Computed values

When an As substitutional on Si (next to 3 Co, 5 Hf and 1 Si) in monoclinic Hf3CoSi3 in C2/m (1 in 18) is calculated with HSE06 hybrid DFT, the electronic density of states near the Fermi level (within about 0.4 eV) is 0.350 states/eV per atom.
We ran HSE06 hybrid DFT on the (001) surface of tetragonal OsAl2 in I4/mmm (12.4 Å film) and found that its calculated band-gap energy is 0.00 eV.
When a W substitutional on vanadium in orthorhombic VAu3 in Pmmn (1 in 8) is calculated with r2SCAN meta-GGA, the electronic density of states near the Fermi level (within about 0.4 eV) is 0.639 states/eV per atom, the spin polarization near the Fermi level is 11.62 %, the total spin magnetic moment of the cell is 2.914 μ_B and the largest on-site spin moment is 2.362 μ_B.
When the (10-10) surface of Mg2PdGa3 in P63/mmc (4.5 Å film) is calculated with HSE06 hybrid DFT (remark: doubtful: it includes the strain energy of another functional's geometry), the surface formation energy is 0.83 J/m².
We ran DFT (PBEsol) on rhombohedral Cu7Al6 in R-3m and found that its electronic density of states near the Fermi level (within about 0.4 eV) is 0.291 states/eV per atom.
We ran TM on the (001) surface of orthorhombic AgAl in Pmmn (14.2 Å film) and found that its vacuum work function is 4.06 eV.
We ran HSE06 hybrid DFT on a P substitutional on O (site 2 of 3) in monoclinic Sr2Hf3O8 in C2/m (1 in 16) and found that its calculated widest DOS gap near the Fermi level EF is 2.112 eV, its calculated electronic gap between occupied and empty levels is 1.728 eV, its total spin magnetic moment of the cell is 1 μ_B and its largest on-site spin moment is 0.533 μ_B.
When a (110)-oriented film of Ta2W (about 9 Å thick ({611} on the underlying cubic axes)) is calculated with HSE06 hybrid DFT, the vacuum work function is 3.68 eV.
We ran r2SCAN+SOC on trigonal Ba3Au2Zn2P4 in P-3m1 and found that its electronic density of states near the Fermi level (within about 0.4 eV) is 0.156 states/eV per atom.
We ran DFT (PBEsol) on monoclinic Ta2VRh3Ni6 in C2/m and found that its bulk modulus B is 257 GPa.
We ran DFT-LDA on the (010) surface of monoclinic Li2BrI in Cm (8.6 Å film) and found that its electron affinity χ is 2.13 eV.
When orthorhombic La2Au3Cu in Pmm2 is calculated with HSE06 hybrid DFT, the electronic density of states near the Fermi level (within about 0.4 eV) is 0.567 states/eV per atom.
When the (100) surface of tetragonal Hf2Ni2Sn in P42/mnm (10.5 Å film) is calculated with DFT (PBEsol), the electronic density of states near the Fermi level (within about 0.4 eV) is 0.666 states/eV per atom.
When a Sc substitutional on Sn in orthorhombic Sr2SnO4 in Cmce (25% Sc) is calculated with HSE06 hybrid DFT, the calculated widest DOS gap near the Fermi level EF is 4.224 eV, the total spin magnetic moment of the cell is 1 μ_B and the largest on-site spin moment is 0.395 μ_B. When undoped Sr2SnO4 (Cmce) is measured, the optical gap is 4.6 eV (roughly, at an unstated temperature, by optical absorption).
When the (110) surface of triclinic La3AuS6 in P-1 (3.6 Å film) is calculated with r2SCAN meta-GGA, the electron affinity χ is 4.21 eV.
When the (010) surface of monoclinic Ge9C in Cm (3.9 Å film) is calculated with HSE06 hybrid DFT (remark: doubtful: it includes the strain energy of another functional's geometry), the surface formation energy is 0.81 J/m².
When the (11-20) surface of rhombohedral MgHfAs2 in R3m (7.6 Å film) is calculated with r2SCAN+SOC (remark: doubtful: it includes the strain energy of another functional's geometry), the surface formation energy is 0.94 J/m².
When Ni substituting for Pd (next to 1 In, 6 Pd and 7 Ti) in Ti2Pd3In in P-3m1 (1 in 18) is calculated with r2SCAN+rVV10, the electronic density of states near the Fermi level (within about 0.4 eV) is 0.826 states/eV per atom.
When a N substitutional on O (site 2 of 2) in monoclinic LiRuO3 in C2/m (16.7% N) is calculated with DFT (PBEsol) (remark: doubtful: the result may have an error that comes from the set-up or the analysis), the average distance from the dopant site to its 4 nearest neighbors is 2.087 Å.
When monoclinic Os2O2Br3Cl in C2 is calculated with r2SCAN+D3(BJ), the calculated band-gap energy is 0.00 eV.
When the (100) surface of tetragonal MgAg2GeS4 in I-4 (5.6 Å film) is calculated with HSE06 hybrid DFT, the calculated band-gap energy is 2.82 eV.
When the (001) surface of tetragonal Rh5Ni4 in I4/mmm (7.3 Å film) is calculated with r2SCAN meta-GGA, the calculated band-gap energy is 0.00 eV.
We ran HSE06 hybrid DFT on La substituting for Y in Mg3Y3CuZnAl in P-6 (1 in 9) (remark: doubtful: it includes the strain energy of another functional's geometry) and found that its substitutional energy is 0.22 eV.
We ran r2SCAN+rVV10 on the (001) surface of orthorhombic SrPb2F6 in Immm (12.4 Å film) and found that its calculated direct gap Eg,dir is 5.135 eV.